With MACE-MPA-0 (machine-learned potential), we obtain for BiAlAsSb in R3m (remark: without LO-TO splitting) a maximum zone-center phonon frequency (no LO-TO splitting) of 184 cm-1. Calculations on Cd₂SnSiO₆ in R3 with MACE-MPA-0 (machine-learned potential) (remark: without LO-TO splitting) yield a maximum zone-center phonon frequency (no LO-TO splitting) of 652 cm-1. With SevenNet-0 (machine-learned potential), we obtain for BaFe₂NbO₆ in R3 (remark: without LO-TO splitting) a maximum zone-center phonon frequency (no LO-TO splitting) of 672 cm-1. Calculations on HfGeTiO6 in P3m1 with MACE-MPA-0 (machine-learned potential) (remark: without LO-TO splitting) yield a maximum zone-center phonon frequency (no LO-TO splitting) of 580 cm-1. With DFT-r2SCAN, we obtain for AlH2F in P4/mmm (on the lattice of GaH2F) (remark: without LO-TO splitting) a maximum zone-center phonon frequency (no LO-TO splitting) of 1931 cm-1. With r²SCAN+rVV10, we obtain for ZrTe₂ in P3̄m1 (biaxially strained by +2.25% in the (0001) plane) (remark: without LO-TO splitting) a maximum zone-center phonon frequency (no LO-TO splitting) of 207 cm-1. Calculations on IrCoSi₂ in P2₁ with DFT-PBEsol (remark: without LO-TO splitting) yield a maximum zone-center phonon frequency (no LO-TO splitting) of 423 cm-1. Calculations on Cd₇ZnS₄Te₄ in R3m with Stillinger-Weber (force field) (remark: without LO-TO splitting) yield a maximum zone-center phonon frequency (no LO-TO splitting) of 434 cm-1. With DFT-PBEsol, we obtain for antiperovskite Sc₃BIn (remark: without LO-TO splitting) a maximum zone-center phonon frequency (no LO-TO splitting) of 453 cm-1. Calculations on rock-salt SrTe in Fm3̄m (biaxially strained by -1.5% in the (001) plane) with DFT-PBEsol (remark: without LO-TO splitting) yield a maximum zone-center phonon frequency (no LO-TO splitting) of 132 cm-1. Calculations on SiSn in Fmmm (biaxially strained by -3.6% in the (010) plane) with AM05 (remark: without LO-TO splitting) yield a maximum zone-center phonon frequency (no LO-TO splitting) of 467 cm-1. With MACE-MPA-0 (machine-learned potential), we obtain for CaLaAl₂O₆ in Fm3̄m (remark: without LO-TO splitting) a maximum zone-center phonon frequency (no LO-TO splitting) of 733 cm-1. With DFT-r2SCAN, we obtain for a two-dimensional crystal of Al₂SeS (-2% in-plane biaxial strain) (remark: without LO-TO splitting) a maximum zone-center phonon frequency (no LO-TO splitting) of 492 cm-1. With PBE+D3(BJ), we obtain for rhombohedral MoS₂ (P = 6 GPa) (remark: without LO-TO splitting) a maximum zone-center phonon frequency (no LO-TO splitting) of 474 cm-1. In the lab, MoS2 (P63/mmc) at ambient pressure shows a highest zone-centre phonon of 470 cm⁻¹ (300 K, infrared reflectivity). Calculations on Na₄HgSb₂ in R3̄m with PET-OMat-S (machine-learned potential) (remark: without LO-TO splitting) yield a maximum zone-center phonon frequency (no LO-TO splitting) of 179 cm-1. With EAM (force field), we obtain for Pd₃Ag in I4/mmm (remark: without LO-TO splitting) a maximum zone-center phonon frequency (no LO-TO splitting) of 206 cm-1. Calculations on AlNbO₄ in Pbcn (biaxially strained by +2.4% in the (001) plane) with r²SCAN+D3(BJ)-ATM (remark: without LO-TO splitting) yield a maximum zone-center phonon frequency (no LO-TO splitting) of 833 cm-1. Calculations on YSc₂InN₄ in I4/mmm (sheared by +6.75% between the [110] and [001] axes) with DFT-r2SCAN (remark: without LO-TO splitting) yield a maximum zone-center phonon frequency (no LO-TO splitting) of 539 cm-1. With DFT-r2SCAN, we obtain for InAl₅P₆ in Pmm2 (remark: without LO-TO splitting) a maximum zone-center phonon frequency (no LO-TO splitting) of 460 cm-1. With DFT (LDA), we obtain for MoAl2 in Fm-3m (remark: doubtful; without LO-TO splitting) a maximum zone-center phonon frequency (no LO-TO splitting) of 280 cm-1. Calculations on WC-type NbN (biaxially strained by -2.4% in the (0001) plane, cell otherwise fixed) with DFT-PBE (remark: without LO-TO splitting) yield a maximum zone-center phonon frequency (no LO-TO splitting) of 564 cm-1. Calculations on wurtzite InN in P63mc with PBE+D3 (remark: without LO-TO splitting) yield a maximum zone-center phonon frequency (no LO-TO splitting) of 551 cm-1. In experiments on InN (F-43m), the highest zone-centre phonon is 457 cm⁻¹ (film, Raman scattering). Calculations on In₃PAsSb in Imm2 with rev-vdW-DF2 (remark: without LO-TO splitting) yield a maximum zone-center phonon frequency (no LO-TO splitting) of 274 cm-1. Calculations on rock-salt TiN in Fm-3m (+2% uniaxial strain along [001], other dimensions held) with MEAM (force field) (remark: without LO-TO splitting) yield a maximum zone-center phonon frequency (no LO-TO splitting) of 551 cm-1. With DFT-PBEsol, we obtain for K₂Be₂AsBi in P6̄m2 (remark: without LO-TO splitting) a maximum zone-center phonon frequency (no LO-TO splitting) of 559 cm-1. Calculations on Ca₂NCl in R3̄m (-3% [0001] uniaxial strain, lateral dimensions fixed) with DFT-PBEsol (remark: without LO-TO splitting) yield a maximum zone-center phonon frequency (no LO-TO splitting) of 434 cm-1. With DFT (LDA), we obtain for a two-dimensional crystal of TaS₂ (+3% in-plane biaxial strain) (remark: without LO-TO splitting) a maximum zone-center phonon frequency (no LO-TO splitting) of 362 cm-1. With DFT-PBE, we obtain for YAl₂N₃ in P3̄m1 (remark: without LO-TO splitting) a maximum zone-center phonon frequency (no LO-TO splitting) of 699 cm-1. With PET-OMat-S (machine-learned potential), we obtain for Cs2Ge2Cl3Br3 in P-4m2 (remark: without LO-TO splitting) a maximum zone-center phonon frequency (no LO-TO splitting) of 174 cm-1. Calculations on TaNbO₄ in P4̄2₁m with MACE-MPA-0 (machine-learned potential) (remark: without LO-TO splitting) yield a maximum zone-center phonon frequency (no LO-TO splitting) of 665 cm-1. Calculations on Sn3Si4C5Ge2 in Cm with PET-OMat-S (machine-learned potential) (remark: without LO-TO splitting) yield a maximum zone-center phonon frequency (no LO-TO splitting) of 913 cm-1. With MACE-MPA-0+D3(BJ) (machine-learned potential), we obtain for In3GaSb4 in Pm (remark: without LO-TO splitting) a maximum zone-center phonon frequency (no LO-TO splitting) of 203 cm-1.